{"formula": "silicon(IV) oxide", "sg": "Cmcm, No. 63", "xc": "HSE06", "calculated Eg^dir [eV]": 7.234, "experiment": "SiO2 (P42/mnm): optical gap 8.75 eV (single crystal, 290 K, optical absorption threshold)"}
{"formula": "Zn4PdPtLi2", "sg": "R-3m, No. 166", "case": "under uniaxial strain of -1% in the [11-20] direction", "xc": "PBEsol", "mean atomic volume [Å³/atom]": 13}
{"formula": "RhPtO4", "sg": "Pmmm", "xc": "PBE", "unit-cell edge length a [Å]": 3.167, "cell parameter along the b axis [Å]": 6.445, "cell length c [Å]": 6.456, "mass density [g/cm3]": 9.122, "mean NN distance [Å]": 1.988, "shortest Rh nearest-neighbour distance [Å]": 1.985}
{"formula": "wolframite-type magnesium wolframate", "sg": "P2/c, No. 13", "xc": "r2SCAN", "mean atomic volume [Å³/atom]": 11, "experiment": "volume 11.00 Å³/atom (diffraction)"}